Relaxed structures from a DFT study of Li on Ge's site in GeO2 (P3121)

They can include metastable forms and reference structures, such as a clean host or a free molecule. Learned potentials proposed many of the starting structures, and made any amorphous part.

A periodic cell (24 Ge and 48 O atoms), relaxed in DD-RSH-CAM with forces of up to 0.12 eV/Å left:
72
Lattice="-4.9875 -8.6387 0 -9.9751 0 0 0 0 -11.3487" pbc="T T T"
Ge -3.633 -6.287 -11.34
Ge -11.096 -1.995 -11.34
O -9.218 -4.802 -10.788
O -4.235 -4.775 -10.799
O -1.694 -0.479 -10.788
O -6.745 -0.449 -10.804
O -13.708 -7.361 -10
O -8.659 -7.371 -10.017
O -11.2 -3.072 -10.006
O -6.209 -3.019 -10.014
Ge -10.193 -4.342 -9.45
Ge -5.206 -4.297 -9.465
Ge -7.716 0 -9.457
Ge -2.669 0 -9.457
O -11.195 -5.621 -8.901
O -6.212 -5.567 -8.91
O -8.719 -1.28 -8.915
O -3.67 -1.269 -8.899
O -11.733 -8.189 -8.111
O -6.683 -8.158 -8.126
O -9.224 -3.864 -8.115
O -4.232 -3.837 -8.126
Ge -11.107 -6.692 -7.56
Ge -6.11 -6.643 -7.574
Ge -8.621 -2.353 -7.574
Ge -3.621 -2.341 -7.559
O -9.496 -6.926 -7.024
O -4.504 -6.854 -7.018
O -7.011 -2.576 -7.033
O -2.031 -2.605 -6.98
O -11.977 -6.089 -6.207
O -7.016 -6.051 -6.239
O -9.502 -1.754 -6.226
O -4.53 -1.709 -6.246
Ge -13.593 -6.274 -5.667
Ge -8.618 -6.3 -5.686
Ge -11.102 -1.982 -5.659
Ge -6.133 -1.955 -5.694
O -9.245 -4.803 -5.135
O -4.188 -4.758 -5.105
O -6.744 -0.46 -5.123
O -1.729 -0.473 -5.117
O -6.202 -3.038 -4.361
O -13.706 -7.362 -4.339
O -8.693 -7.369 -4.344
O -11.177 -3.045 -4.311
Ge -12.705 -8.637 -3.783
Ge -7.688 -8.637 -3.783
Ge -10.184 -4.336 -3.775
Ge -5.195 -4.3 -3.79
O -6.186 -5.592 -3.255
O -11.189 -5.598 -3.202
O -8.718 -1.273 -3.225
O -3.703 -1.268 -3.222
O -6.716 -8.163 -2.45
O -9.174 -3.878 -2.463
O -11.728 -8.177 -2.446
O -4.254 -3.834 -2.432
Ge -11.119 -6.682 -1.872
Ge -6.113 -6.656 -1.907
Ge -8.604 -2.363 -1.899
Ge -3.628 -2.337 -1.88
O -6.988 -2.55 -1.36
O -9.516 -6.929 -1.321
O -4.514 -6.887 -1.339
O -2.027 -2.586 -1.327
O -7.017 -6.035 -0.585
O -11.998 -6.067 -0.53
O -9.49 -1.787 -0.547
O -4.507 -1.714 -0.541
Ge -8.607 -6.298 -0.007
Ge -6.118 -1.947 -0.006

A periodic cell (23 Ge, 1 Li and 48 O atoms, charge +2, net moment 1 μB), relaxed in HSE06 with forces of up to 0.27 eV/Å left:
72
Lattice="-4.9875 -8.6387 0 -9.9751 0 0 0 0 -11.3487" pbc="T T T"
Ge -11.128 -2.041 -11.29
O -6.654 -0.343 -10.924
O -9.202 -4.788 -10.799
O -4.114 -4.855 -10.706
O -1.697 -0.483 -10.739
O -8.053 -0.168 -10.615
O -13.129 -7.522 -10.086
O -8.839 -7.461 -10.069
O -6.286 -3.099 -10.026
O -11.247 -3.095 -9.895
Li -10.772 -7.757 -9.802
Ge -10.227 -4.415 -9.451
Ge -5.264 -4.395 -9.477
Ge -2.77 -0.069 -9.444
O -11.17 -5.825 -8.987
O -6.26 -5.737 -9.007
O -3.879 -1.311 -8.955
O -4.379 -3.932 -8.052
O -11.646 -8.275 -8.031
O -6.872 -8.237 -8.021
O -9.236 -4.138 -8.049
Ge -6.161 -6.718 -7.576
Ge -3.795 -2.376 -7.573
Ge -11.218 -6.648 -7.43
O -4.543 -6.935 -7.002
O -2.16 -2.579 -7.025
O -9.597 -6.968 -6.891
O -7.125 -2.872 -6.753
Ge -8.784 -3.258 -6.663
O -7.04 -5.958 -6.26
O -12.109 -5.855 -6.203
O -4.656 -1.65 -6.247
O -9.649 -1.87 -6.137
Ge -1.357 -1.901 -5.654
Ge -8.608 -6.303 -5.648
Ge -3.756 -6.197 -5.633
Ge -6.208 -1.957 -5.561
O -9.205 -4.574 -5.315
O -6.901 -0.414 -5.183
O -4.384 -4.664 -5.133
O -1.855 -0.335 -5.133
O -11.424 -3.021 -4.304
O -13.781 -7.243 -4.245
O -8.711 -7.19 -4.18
O -6.274 -2.92 -4.113
Ge -12.789 -8.585 -3.764
Ge -10.293 -4.22 -3.821
Ge -7.747 -8.572 -3.686
Ge -5.276 -4.277 -3.685
O -11.097 -5.694 -3.461
O -6.254 -5.618 -3.179
O -3.78 -1.252 -3.218
O -8.84 -1.222 -3.199
O -11.697 -8.199 -2.462
O -9.209 -3.887 -2.534
O -6.701 -8.233 -2.351
O -4.234 -3.897 -2.348
Ge -11.011 -6.675 -2.013
Ge -8.651 -2.359 -1.898
Ge -3.643 -2.341 -1.859
Ge -6.059 -6.704 -1.835
O -9.398 -6.92 -1.418
O -7.013 -2.621 -1.395
O -4.426 -7.002 -1.316
O -2.013 -2.618 -1.335
O -11.87 -5.92 -0.691
O -9.486 -1.923 -0.452
O -4.515 -1.707 -0.483
O -6.903 -6.083 -0.439
Ge -13.446 -6.293 -0.061
Ge -8.563 -6.295 -0.022
Ge -6.155 -2.022 -0.022

A periodic cell (23 Ge, 1 Li and 48 O atoms, charge -2, net moment 1 μB), relaxed in HSE06 with forces of up to 0.12 eV/Å left:
72
Lattice="-4.9875 -8.6387 0 -9.9751 0 0 0 0 -11.3487" pbc="T T T"
Ge -3.709 -6.25 -11.261
Ge -11.091 -2.026 -11.289
Ge -6.126 -1.761 -11.222
O -4.314 -4.598 -10.971
O -9.197 -4.737 -10.794
O -1.738 -0.472 -10.835
O -6.673 -0.202 -10.719
O -8.705 -7.357 -10.01
O -11.315 -3.168 -10.001
O -14.043 -7.122 -9.89
O -6.237 -2.919 -9.929
Ge -5.231 -4.277 -9.533
Ge -2.699 -0.013 -9.471
Li -13.152 -8.626 -9.417
Ge -10.215 -4.385 -9.404
O -11.221 -5.738 -9.005
O -9.06 -1.514 -9.027
O -6.334 -5.49 -8.933
O -3.701 -1.324 -8.942
O -11.636 -8.463 -8.262
O -6.74 -8.182 -8.102
O -4.214 -3.928 -8.141
O -9.292 -4.056 -7.973
Ge -11.111 -6.918 -7.726
Ge -8.699 -2.404 -7.668
Ge -6.112 -6.633 -7.645
Ge -3.627 -2.399 -7.58
O -9.466 -7.007 -7.101
O -4.517 -6.926 -7.051
O -7.055 -2.675 -7.071
O -2.012 -2.647 -6.996
O -11.936 -6.223 -6.309
O -6.992 -6.053 -6.24
O -4.529 -1.757 -6.238
O -9.441 -1.834 -6.143
Ge -8.639 -6.305 -5.752
Ge -6.186 -1.991 -5.755
Ge -13.561 -6.312 -5.734
Ge -11.079 -2 -5.656
O -4.152 -4.757 -5.173
O -6.738 -0.451 -5.163
O -9.238 -4.79 -5.147
O -1.74 -0.464 -5.144
O -8.745 -7.365 -4.359
O -6.23 -3.041 -4.356
O -13.724 -7.354 -4.339
O -11.224 -3.051 -4.265
Ge -10.18 -4.343 -3.759
Ge -5.182 -4.319 -3.831
Ge -7.718 -0.01 -3.794
Ge -2.738 -0.007 -3.794
O -6.228 -5.604 -3.313
O -8.732 -1.311 -3.253
O -11.228 -5.619 -3.233
O -3.751 -1.293 -3.228
O -11.739 -8.207 -2.416
O -6.728 -8.19 -2.442
O -9.139 -3.911 -2.423
O -4.233 -3.87 -2.447
Ge -6.086 -6.66 -1.926
Ge -8.574 -2.357 -1.862
Ge -11.178 -6.666 -1.832
Ge -3.644 -2.354 -1.837
O -9.517 -6.897 -1.361
O -4.449 -6.833 -1.434
O -1.999 -2.604 -1.344
O -6.948 -2.447 -1.29
O -6.996 -6.022 -0.582
O -12.039 -5.981 -0.509
O -9.493 -1.751 -0.533
O -4.48 -1.657 -0.49
Ge -8.616 -6.267 -0.011

A periodic cell (23 Ge, 1 Li and 48 O atoms, charge +2, atomic moments summing to 0.8 μB), relaxed in r2SCAN with forces of up to 0.58 eV/Å left:
72
Lattice="-4.9875 -8.6387 0 -9.9751 0 0 0 0 -11.3487" pbc="T T T"
Ge -11.111 -1.999 -11.304
O -6.686 -0.32 -10.958
O -9.223 -4.735 -10.853
O -1.699 -0.411 -10.784
O -4.099 -4.799 -10.721
O -8.123 -0.173 -10.56
O -13.2 -7.509 -9.997
O -8.869 -7.423 -10.04
O -6.334 -3.084 -9.984
O -11.251 -3.02 -9.859
Li -10.812 -7.714 -9.846
Ge -10.245 -4.395 -9.46
Ge -5.286 -4.399 -9.471
Ge -2.786 -0.062 -9.443
O -11.226 -5.806 -9.012
O -6.287 -5.779 -9.038
O -3.899 -1.346 -8.99
O -11.694 -8.287 -8.079
O -9.199 -4.183 -8.062
O -6.866 -8.286 -7.987
O -4.389 -3.979 -8.011
Ge -6.143 -6.738 -7.567
Ge -3.776 -2.397 -7.571
Ge -11.232 -6.675 -7.446
O -9.566 -7.005 -6.959
O -4.487 -6.935 -7.024
O -2.11 -2.617 -7.049
O -7.079 -2.894 -6.778
Ge -8.768 -3.269 -6.658
O -7.008 -5.946 -6.228
O -12.051 -5.838 -6.155
O -4.597 -1.621 -6.217
O -9.61 -1.836 -6.128
Ge -8.616 -6.32 -5.667
Ge -1.343 -1.876 -5.659
Ge -3.737 -6.163 -5.622
Ge -6.193 -1.931 -5.572
O -9.226 -4.577 -5.325
O -6.891 -0.351 -5.234
O -1.868 -0.282 -5.16
O -4.377 -4.599 -5.149
O -11.45 -2.986 -4.271
O -13.82 -7.215 -4.208
O -8.773 -7.178 -4.157
O -6.316 -2.881 -4.086
Ge -12.8 -8.584 -3.779
Ge -10.324 -4.234 -3.815
Ge -7.776 -8.572 -3.68
Ge -5.304 -4.266 -3.68
O -11.174 -5.71 -3.454
O -8.858 -1.268 -3.261
O -6.285 -5.652 -3.22
O -3.829 -1.277 -3.244
O -9.193 -3.954 -2.519
O -11.689 -8.263 -2.443
O -6.705 -8.281 -2.321
O -4.25 -3.94 -2.304
Ge -10.992 -6.714 -2.003
Ge -8.622 -2.39 -1.921
Ge -3.641 -2.353 -1.851
Ge -6.046 -6.722 -1.837
O -9.339 -6.957 -1.45
O -6.963 -2.669 -1.42
O -1.979 -2.644 -1.36
O -4.384 -7.033 -1.331
O -11.803 -5.982 -0.604
O -9.439 -1.886 -0.454
O -6.857 -6.047 -0.417
O -4.484 -1.675 -0.446
Ge -13.442 -6.288 -0.034
Ge -8.547 -6.27 -0.025
Ge -6.153 -2.016 -0.012

A periodic cell (23 Ge, 1 Li and 48 O atoms, charge +1), relaxed in r2SCAN with forces of up to 0.29 eV/Å left:
72
Lattice="-4.9875 -8.6387 0 -9.9751 0 0 0 0 -11.3487" pbc="T T T"
Ge -1.269 -2.002 -11.332
Ge -8.694 -6.09 -11.229
Ge -6.236 -1.714 -11.166
O -4.339 -4.364 -10.934
O -1.874 -0.385 -10.946
O -11.583 -8.616 -10.699
O -9.103 -4.468 -10.723
O -11.484 -3.076 -9.974
O -8.737 -7.18 -9.828
O -6.297 -2.764 -9.755
Ge -7.754 -8.587 -9.495
O -12.395 -8.375 -9.515
Ge -5.258 -4.15 -9.443
Ge -10.094 -4.01 -9.291
O -11.124 -5.543 -9.134
O -6.212 -5.566 -9.033
O -9.195 -2.261 -8.909
O -3.776 -1.239 -8.884
Li -9.537 -0.404 -8.741
O -11.56 -8.362 -8.34
O -6.433 -8.249 -8.323
O -4.155 -3.932 -8.092
Ge -10.98 -6.676 -7.824
O -9.228 -4.435 -7.706
Ge -6.079 -6.642 -7.636
Ge -3.52 -2.377 -7.56
Ge -8.565 -2.828 -7.348
O -4.405 -6.981 -7.174
O -9.442 -7.164 -7.079
O -1.843 -2.619 -7.089
O -6.848 -2.816 -6.949
O -11.857 -6.1 -6.369
O -6.953 -6.103 -6.225
O -9.324 -1.791 -6.101
O -4.356 -1.775 -6.124
Ge -13.476 -6.351 -5.775
Ge -8.652 -6.315 -5.754
Ge -11.014 -1.997 -5.638
Ge -6.019 -2.014 -5.612
O -4.157 -4.805 -5.168
O -1.718 -0.434 -5.192
O -9.075 -4.725 -5.111
O -6.657 -0.453 -5.136
O -13.704 -7.381 -4.359
O -8.804 -7.375 -4.33
O -11.245 -3.068 -4.258
O -6.137 -3.034 -4.153
Ge -2.814 -0.089 -3.859
Ge -5.265 -4.51 -3.845
Ge -10.156 -4.365 -3.767
Ge -7.708 -0.064 -3.77
O -11.181 -5.751 -3.421
O -6.394 -5.739 -3.351
O -3.877 -1.428 -3.36
O -8.759 -1.382 -3.269
O -6.878 -8.362 -2.384
O -11.781 -8.258 -2.317
O -4.283 -4.054 -2.273
O -9.236 -3.972 -2.308
Ge -6.319 -6.776 -1.902
Ge -11.153 -6.664 -1.907
Ge -8.675 -2.375 -1.806
Ge -3.769 -2.277 -1.835
O -4.608 -6.805 -1.429
O -2.142 -2.693 -1.369
O -9.574 -6.884 -1.196
O -7.035 -2.495 -1.182
Ge -3.82 -5.321 -0.932
O -12.109 -5.687 -0.776
O -7.055 -5.97 -0.534
O -9.613 -1.636 -0.518
O -4.601 -1.526 -0.495

A periodic cell (23 Ge, 1 Li and 48 O atoms, charge -1, net moment 2 μB), relaxed in HSE06 with forces of up to 0.14 eV/Å left:
72
Lattice="-4.9875 -8.6387 0 -9.9751 0 0 0 0 -11.3487" pbc="T T T"
Ge -3.724 -6.231 -11.279
Ge -11.13 -2.031 -11.333
Ge -6.11 -1.788 -11.244
O -4.335 -4.584 -10.978
O -9.208 -4.747 -10.815
O -1.74 -0.479 -10.841
O -6.667 -0.242 -10.697
O -8.705 -7.348 -10.011
O -11.274 -3.116 -9.974
O -14.034 -7.099 -9.896
O -6.271 -2.924 -9.927
Li -13.005 -8.467 -9.467
Ge -10.249 -4.424 -9.454
Ge -5.25 -4.283 -9.534
Ge -2.705 -0.008 -9.478
O -11.234 -5.749 -8.981
O -6.342 -5.498 -8.926
O -8.998 -1.422 -8.899
O -3.721 -1.307 -8.944
O -11.643 -8.455 -8.188
O -4.224 -3.923 -8.152
O -6.694 -8.204 -8.129
O -9.259 -4.04 -8.055
Ge -11.097 -6.91 -7.673
Ge -6.096 -6.645 -7.644
Ge -3.631 -2.398 -7.598
Ge -8.659 -2.508 -7.521
O -9.44 -6.983 -7.098
O -4.501 -6.943 -7.048
O -7.009 -2.676 -7.046
O -2.003 -2.636 -7.029
O -11.925 -6.2 -6.278
O -6.976 -6.051 -6.245
O -4.498 -1.758 -6.224
O -9.492 -1.749 -6.198
Ge -13.56 -6.314 -5.723
Ge -8.615 -6.3 -5.739
Ge -6.137 -1.976 -5.708
Ge -1.157 -1.984 -5.657
O -9.227 -4.766 -5.17
O -4.154 -4.758 -5.174
O -6.739 -0.45 -5.147
O -1.762 -0.447 -5.145
O -6.246 -3.064 -4.354
O -13.726 -7.358 -4.331
O -8.753 -7.348 -4.345
O -11.209 -3.042 -4.282
Ge -10.175 -4.347 -3.77
Ge -5.196 -4.348 -3.836
Ge -7.721 -0.007 -3.772
Ge -2.757 -0.002 -3.783
O -6.234 -5.643 -3.331
O -3.767 -1.309 -3.254
O -11.231 -5.614 -3.245
O -8.737 -1.313 -3.243
O -11.737 -8.206 -2.398
O -6.746 -8.213 -2.426
O -9.152 -3.913 -2.423
O -4.262 -3.891 -2.446
Ge -6.09 -6.678 -1.931
Ge -8.58 -2.366 -1.856
Ge -3.663 -2.372 -1.867
Ge -11.181 -6.653 -1.836
O -9.521 -6.904 -1.369
O -4.455 -6.854 -1.432
O -2.014 -2.637 -1.372
O -6.948 -2.467 -1.296
O -6.992 -6.019 -0.591
O -12.042 -5.97 -0.509
O -9.489 -1.789 -0.492
O -4.47 -1.665 -0.505
Ge -8.61 -6.278 -0.029

A periodic cell (23 Ge, 1 Li and 48 O atoms, charge +2, net moment 1 μB), relaxed in DD-RSH-CAM with forces of up to 0.17 eV/Å left:
72
Lattice="-4.9875 -8.6387 0 -9.9751 0 0 0 0 -11.3487" pbc="T T T"
Ge -11.128 -2.048 -11.275
O -6.647 -0.367 -10.917
O -9.206 -4.85 -10.761
O -4.098 -4.939 -10.675
O -1.708 -0.531 -10.692
O -8.007 -0.175 -10.605
O -13.067 -7.528 -10.157
O -8.83 -7.492 -10.098
O -6.213 -3.122 -10.102
O -11.182 -3.119 -9.917
Li -10.764 -7.78 -9.812
Ge -5.232 -4.396 -9.502
Ge -10.209 -4.433 -9.439
Ge -2.769 -0.06 -9.436
O -11.142 -5.819 -8.961
O -6.244 -5.682 -8.985
O -3.849 -1.282 -8.912
O -6.891 -8.16 -8.056
O -4.37 -3.886 -8.107
O -11.6 -8.263 -8.038
O -9.271 -4.122 -8.029
Ge -6.188 -6.669 -7.587
Ge -3.813 -2.364 -7.572
Ge -11.219 -6.643 -7.436
O -4.612 -6.886 -6.968
O -2.217 -2.556 -6.978
O -9.638 -6.937 -6.849
O -7.183 -2.915 -6.671
Ge -8.822 -3.301 -6.629
O -7.101 -5.95 -6.3
O -4.723 -1.702 -6.278
O -12.152 -5.908 -6.236
O -9.699 -1.944 -6.112
Ge -8.624 -6.302 -5.648
Ge -3.77 -6.208 -5.633
Ge -6.234 -1.998 -5.55
Ge -1.38 -1.931 -5.632
O -9.222 -4.591 -5.314
O -6.907 -0.472 -5.161
O -4.372 -4.703 -5.09
O -1.864 -0.385 -5.105
O -13.739 -7.265 -4.284
O -11.415 -3.05 -4.308
O -8.657 -7.185 -4.201
O -6.217 -2.932 -4.111
Ge -12.77 -8.585 -3.777
Ge -10.277 -4.212 -3.826
Ge -7.728 -8.559 -3.691
Ge -5.24 -4.27 -3.667
O -11.025 -5.684 -3.453
O -8.805 -1.187 -3.178
O -3.737 -1.216 -3.187
O -6.196 -5.585 -3.129
O -9.201 -3.82 -2.581
O -11.69 -8.156 -2.507
O -6.7 -8.182 -2.382
O -4.213 -3.838 -2.364
Ge -11.003 -6.667 -2.03
Ge -8.663 -2.326 -1.905
Ge -3.636 -2.306 -1.857
Ge -6.063 -6.693 -1.825
O -9.423 -6.893 -1.403
O -7.054 -2.573 -1.379
O -4.456 -6.986 -1.299
O -2.051 -2.586 -1.282
O -11.896 -5.939 -0.748
O -6.936 -6.125 -0.451
O -9.529 -1.906 -0.498
O -4.547 -1.689 -0.529
Ge -13.432 -6.321 -0.087
Ge -8.573 -6.32 -0.021
Ge -6.153 -2.014 -0.049

A periodic cell (23 Ge, 1 Li and 48 O atoms, charge -2, net moment 1 μB), relaxed in DD-RSH-CAM with forces of up to 0.29 eV/Å left:
72
Lattice="-4.9875 -8.6387 0 -9.9751 0 0 0 0 -11.3487" pbc="T T T"
Ge -3.726 -6.262 -11.263
Ge -11.079 -2.06 -11.261
Ge -6.117 -1.956 -11.343
O -4.33 -4.644 -10.935
O -6.747 -0.381 -10.868
O -1.731 -0.536 -10.801
O -9.208 -4.79 -10.734
O -8.654 -7.395 -10.061
O -11.263 -3.199 -10.001
O -6.194 -2.963 -9.976
O -13.979 -7.158 -9.922
Ge -5.203 -4.296 -9.508
Ge -2.667 -0.011 -9.467
Ge -10.212 -4.42 -9.36
Li -13.067 -8.607 -9.323
O -8.988 -1.516 -9.058
O -11.186 -5.743 -8.925
O -6.275 -5.494 -8.9
O -3.659 -1.296 -8.926
O -4.216 -3.866 -8.162
O -11.671 -8.429 -8.089
O -6.731 -8.136 -8.124
O -9.295 -3.995 -7.982
Ge -8.695 -2.372 -7.689
Ge -11.144 -6.932 -7.645
Ge -6.113 -6.621 -7.614
Ge -3.639 -2.36 -7.582
O -9.487 -6.946 -7.06
O -4.547 -6.874 -6.993
O -7.094 -2.65 -7.045
O -2.052 -2.597 -6.981
O -11.953 -6.149 -6.276
O -7.018 -6.048 -6.258
O -4.564 -1.758 -6.271
O -9.483 -1.81 -6.212
Ge -6.199 -1.962 -5.78
Ge -13.548 -6.3 -5.715
Ge -8.636 -6.303 -5.747
Ge -11.08 -1.995 -5.679
O -9.239 -4.827 -5.112
O -4.144 -4.782 -5.126
O -6.716 -0.48 -5.087
O -1.723 -0.491 -5.123
O -13.69 -7.367 -4.361
O -8.687 -7.37 -4.382
O -6.198 -3.044 -4.423
O -11.186 -3.051 -4.316
Ge -5.184 -4.293 -3.852
Ge -12.701 -8.637 -3.785
Ge -7.683 -8.626 -3.805
Ge -10.199 -4.35 -3.788
O -6.2 -5.556 -3.289
O -11.228 -5.584 -3.199
O -8.717 -1.273 -3.223
O -3.664 -1.264 -3.199
O -6.715 -8.125 -2.479
O -9.18 -3.885 -2.477
O -4.248 -3.816 -2.491
O -11.76 -8.158 -2.425
Ge -6.106 -6.616 -1.935
Ge -8.634 -2.368 -1.903
Ge -3.597 -2.36 -1.872
Ge -11.198 -6.641 -1.837
O -4.508 -6.796 -1.396
O -9.578 -6.872 -1.315
O -2.014 -2.623 -1.287
O -7.019 -2.529 -1.339
O -7.058 -6.015 -0.631
O -9.527 -1.789 -0.578
O -4.517 -1.726 -0.568
O -12.087 -6.014 -0.535
Ge -8.634 -6.274 -0.007

A periodic cell (23 Ge, 1 Li and 48 O atoms, charge +2, atomic moments summing to 0.8 μB), relaxed in r2SCAN with forces of up to 0.44 eV/Å left:
72
Lattice="-4.9875 -8.6387 0 -9.9751 0 0 0 0 -11.3487" pbc="T T T"
Ge -11.115 -2.023 -11.306
O -6.642 -0.32 -10.958
O -9.201 -4.735 -10.833
O -1.694 -0.434 -10.781
O -4.12 -4.795 -10.734
O -8.081 -0.158 -10.637
O -13.164 -7.511 -10.033
O -8.853 -7.431 -10.039
O -6.332 -3.079 -9.973
O -11.283 -3.054 -9.872
Li -10.785 -7.738 -9.811
Ge -10.251 -4.407 -9.459
Ge -5.291 -4.406 -9.466
Ge -2.78 -0.077 -9.444
O -11.213 -5.836 -9.021
O -6.293 -5.785 -9.03
O -3.91 -1.348 -8.993
O -11.665 -8.305 -8.047
O -6.874 -8.297 -7.981
O -9.234 -4.188 -8.039
O -4.388 -3.988 -8.009
Ge -6.155 -6.748 -7.559
Ge -3.785 -2.4 -7.574
Ge -11.229 -6.669 -7.437
O -2.115 -2.606 -7.059
O -4.494 -6.945 -7.026
O -9.567 -6.995 -6.937
O -7.085 -2.864 -6.798
Ge -8.769 -3.252 -6.665
O -7.009 -5.945 -6.222
O -12.067 -5.815 -6.173
O -4.606 -1.615 -6.223
O -9.613 -1.824 -6.135
Ge -1.351 -1.873 -5.664
Ge -8.616 -6.306 -5.644
Ge -3.746 -6.163 -5.628
Ge -6.2 -1.916 -5.571
O -9.209 -4.566 -5.309
O -4.396 -4.6 -5.162
O -6.901 -0.343 -5.218
O -1.87 -0.28 -5.16
O -11.454 -2.987 -4.282
O -13.822 -7.204 -4.206
O -8.777 -7.183 -4.145
O -6.334 -2.885 -4.098
Ge -12.808 -8.573 -3.761
Ge -10.314 -4.22 -3.817
Ge -7.775 -8.574 -3.677
Ge -5.319 -4.267 -3.691
O -11.154 -5.709 -3.469
O -6.303 -5.649 -3.224
O -8.867 -1.253 -3.234
O -3.82 -1.29 -3.249
O -9.206 -3.946 -2.502
O -11.7 -8.246 -2.427
O -6.704 -8.279 -2.318
O -4.257 -3.953 -2.319
Ge -10.995 -6.696 -2.003
Ge -8.624 -2.387 -1.905
Ge -3.632 -2.374 -1.862
Ge -6.046 -6.716 -1.842
O -9.348 -6.952 -1.438
O -6.958 -2.663 -1.42
O -1.962 -2.649 -1.384
O -4.382 -7.022 -1.341
O -11.815 -5.923 -0.633
O -6.854 -6.049 -0.416
O -9.433 -1.917 -0.423
O -4.462 -1.708 -0.444
Ge -13.437 -6.275 -0.046
Ge -8.543 -6.272 -0.018
Ge -6.135 -2.026 -0.011

A periodic cell (23 Ge, 1 Li and 48 O atoms, charge +1), relaxed in r2SCAN with forces of up to 0.37 eV/Å left:
72
Lattice="-4.9875 -8.6387 0 -9.9751 0 0 0 0 -11.3487" pbc="T T T"
Ge -1.288 -2.025 -11.342
Ge -8.696 -6.087 -11.221
Ge -6.222 -1.706 -11.164
O -4.348 -4.363 -10.935
O -1.869 -0.401 -10.941
O -11.582 -8.616 -10.702
O -9.098 -4.463 -10.733
O -11.483 -3.092 -9.972
O -8.721 -7.172 -9.817
O -6.288 -2.745 -9.748
Ge -7.743 -8.583 -9.491
O -12.401 -8.376 -9.496
Ge -5.261 -4.144 -9.445
Ge -10.084 -4.023 -9.294
O -11.11 -5.556 -9.146
O -6.223 -5.555 -9.026
O -9.192 -2.274 -8.913
O -3.768 -1.228 -8.868
Li -9.578 -0.433 -8.833
O -11.587 -8.35 -8.332
O -6.408 -8.245 -8.336
O -4.153 -3.926 -8.095
Ge -10.977 -6.669 -7.821
O -9.242 -4.44 -7.7
Ge -6.064 -6.636 -7.641
Ge -3.52 -2.377 -7.551
Ge -8.572 -2.828 -7.343
O -4.386 -6.948 -7.183
O -9.44 -7.168 -7.076
O -1.844 -2.628 -7.079
O -6.855 -2.82 -6.952
O -11.84 -6.091 -6.356
O -6.939 -6.113 -6.221
O -9.329 -1.798 -6.096
O -4.36 -1.772 -6.12
Ge -13.469 -6.334 -5.775
Ge -8.642 -6.316 -5.753
Ge -11.015 -2.003 -5.629
Ge -6.025 -2.01 -5.618
O -4.159 -4.795 -5.16
O -1.714 -0.435 -5.19
O -9.054 -4.723 -5.106
O -6.672 -0.449 -5.144
O -13.701 -7.368 -4.359
O -8.8 -7.371 -4.33
O -11.23 -3.067 -4.244
O -6.157 -3.024 -4.161
Ge -2.814 -0.084 -3.861
Ge -5.274 -4.492 -3.842
Ge -10.144 -4.371 -3.765
Ge -7.715 -0.062 -3.773
O -11.163 -5.761 -3.418
O -6.398 -5.732 -3.353
O -3.871 -1.429 -3.371
O -8.77 -1.374 -3.263
O -6.885 -8.363 -2.38
O -11.794 -8.259 -2.313
O -4.301 -4.057 -2.279
O -9.227 -3.975 -2.304
Ge -6.329 -6.773 -1.908
Ge -11.148 -6.674 -1.903
Ge -3.786 -2.291 -1.853
Ge -8.672 -2.375 -1.804
O -4.609 -6.797 -1.435
O -2.163 -2.724 -1.367
O -9.576 -6.898 -1.178
O -7.027 -2.477 -1.186
Ge -3.821 -5.318 -0.924
O -12.109 -5.69 -0.776
O -7.057 -5.975 -0.534
O -9.621 -1.657 -0.512
O -4.588 -1.518 -0.504

A periodic cell (23 Ge, 1 Li and 48 O atoms, atomic moments summing to 0.8 μB), relaxed in r2SCAN with forces of up to 0.30 eV/Å left:
72
Lattice="-4.9875 -8.6387 0 -9.9751 0 0 0 0 -11.3487" pbc="T T T"
Ge -8.566 -6.272 -11.327
O -4.262 -4.267 -11.158
Ge -6.281 -2.147 -11.035
O -9.181 -4.674 -10.912
O -1.862 -0.359 -10.852
O -7.18 -0.803 -10.056
O -8.828 -7.305 -9.908
O -4.118 -6.389 -9.895
O -11.19 -2.932 -9.948
O -6.255 -3.321 -9.769
Ge -5.046 -4.681 -9.532
Ge -10.146 -4.268 -9.494
O -8.395 -1.303 -9.367
Ge -2.823 -0.022 -9.412
Li -13.529 -7.872 -8.883
O -11.144 -5.608 -8.944
O -3.862 -1.355 -8.926
O -6.416 -5.619 -8.804
O -6.704 -8.353 -8.06
O -4.063 -4.121 -8.136
O -9.093 -3.844 -8.146
O -11.808 -8.173 -7.931
Ge -8.345 -2.299 -7.789
Ge -3.578 -2.525 -7.619
Ge -6.124 -6.767 -7.531
Ge -10.968 -6.634 -7.533
O -1.869 -2.667 -7.188
O -4.398 -7.017 -7.135
O -6.756 -2.544 -7.128
O -9.309 -6.937 -7.043
O -9.363 -1.506 -6.546
O -11.885 -5.994 -6.159
O -4.296 -1.858 -6.131
O -6.809 -6.185 -6.017
Ge -10.966 -1.906 -5.868
Ge -13.567 -6.3 -5.715
Ge -5.987 -1.934 -5.663
Ge -8.499 -6.348 -5.576
O -9.103 -4.752 -5.165
O -4.267 -4.766 -5.19
O -1.717 -0.435 -5.204
O -6.58 -0.347 -5.17
O -11.095 -2.949 -4.438
O -13.732 -7.391 -4.34
O -6.325 -3.036 -4.326
O -8.754 -7.44 -4.229
Ge -5.307 -4.376 -3.813
Ge -10.189 -4.325 -3.846
Ge -2.707 -0.144 -3.759
Ge -7.646 -0.014 -3.79
O -8.631 -1.408 -3.371
O -6.363 -5.687 -3.293
O -11.248 -5.65 -3.348
O -3.858 -1.345 -3.192
O -6.642 -8.357 -2.396
O -9.3 -3.944 -2.371
O -4.371 -3.935 -2.39
O -11.717 -8.243 -2.342
Ge -6.089 -6.757 -1.908
Ge -11.05 -6.667 -1.912
Ge -8.659 -2.379 -1.892
Ge -3.89 -2.369 -1.731
O -4.382 -6.844 -1.473
O -9.391 -6.937 -1.394
O -2.203 -2.655 -1.297
O -7.089 -2.677 -1.171
O -9.611 -1.559 -0.666
O -6.881 -6.109 -0.461
O -11.873 -5.982 -0.506
O -4.784 -1.52 -0.433
Ge -3.627 -5.897 -0.175
Ge -1.234 -1.909 -0.041
